| Formula | Symmetry | System | Method | Remark | Result | lab value |
|---|---|---|---|---|---|---|
| magnesium yttrium germanide MgYGe | I4/mmm, no. 139 | point defect Sb_Ge, 1 in 10 | r2SCAN meta-GGA | - | cell length a 4.203 Å; unit-cell edge length c 15.31 Å; doped-site bond distance d_avg, averaged over the 9 nearest neighbours 3.065 Å; atomic volume change ΔΩ/Ω_0 1.320 % | - |
| intermetallic Ca3Ag2Zn | P4/mmm, no. 123 | (101)-oriented surface, 3.4 Å film | HSE06 hybrid DFT | - | computed bandgap energy 0.00 eV | - |
| RhPd8 | I4/mmm | (110) surface, 11.6 Å film | WC | - | E_vac − E_F 5.09 eV | - |
| ZnSi2O5 | Cmcm | (001) surface, 4.9 Å film | MACE-MPA-0+D3(BJ) (machine-learned potential) | - | specific surface energy 0.86 J/m^2 | - |
| double perovskite barium holmium niobate | - | - | HSE06 hybrid DFT | - | maximum spin magnetic moment on a single atom 3.936 Bohr magnetons | - |
| CuTaO3 | C2/m | S substituting for O (next to 1 Cu and 2 Ta), 4.17% S | HSE06 hybrid DFT | - | computed widest band gap in the vicinity of the Fermi level 2.681 eV; computed energy gap between occupied and unoccupied states 2.681 eV | undoped CuTaO3 (R-3c): band gap 2.23 eV (powder, diffuse reflectance) |
| hafnium tantalum tin sulfide Hf2TaSnS8 | P3m1, no. 156 | point defect Sb_Hf (site 2 of 2), 1 in 8 | r2SCAN meta-GGA | doubtful: it includes the strain energy of another functional's geometry | substitution energy E_sub 5.26 eV | - |
| Mg2CdHgTe4 | P3m1 | - | HSE06 hybrid DFT | - | computed lowest direct bandgap 1.319 eV; directional harmonic mean hole mass ⟨1/m_h*⟩⁻¹ 0.260 m0 | - |
| MnB (manganese monoboride) | Cmcm, no. 63 | (100)-oriented surface, 8.7 Å film | HSE06 hybrid DFT | - | DOS within ~0.2 eV of E_F 0.283 states/eV per atom; spin polarization around the Fermi energy 20.81 %; maximum spin magnetic moment on a single atom 3.780 Bohr magnetons | - |
| intermetallic MgAg2Cu | I-4m2, no. 119 | point defect H_i^{0}, 36-atom cell | HSE06 hybrid DFT | - | DOS within ~0.4 eV of E_F 0.230 states/eV per atom | - |
| YCoSb2 | P4/nmm | - | DFT-LDA | - | magnetization M 0.21 μB/atom | - |
| Sr3Au2Sn | P4/mmm | (110) surface, 10.7 Å film | PET-OMat-S (machine-learned potential) | - | specific surface energy 0.38 J/m^2 | - |
| Bi2S2Te | R-3m | sheet, 2 layers | HSE06+D3 | - | ionization potential 6.62 eV | - |
| intermetallic Ti3Mo2Pt | Cmmm, no. 65 | (010)-oriented surface, 13.2 Å film | r²SCAN+SOC | - | DOS within ~0.2 eV of E_F 0.982 states/eV per atom | - |
| chromium manganese selenide CrMnSe4 | - | point defect V_Mn^{0} in a sheet, 36-atom cell | DFT-LDA | - | E_vac − E_F 5.62 eV | - |
| strontium magnesium sulfide SrMg5S6 | C2/m, no. 12 | - | DFT-LDA | - | electron effective mass 0.42 m0 | - |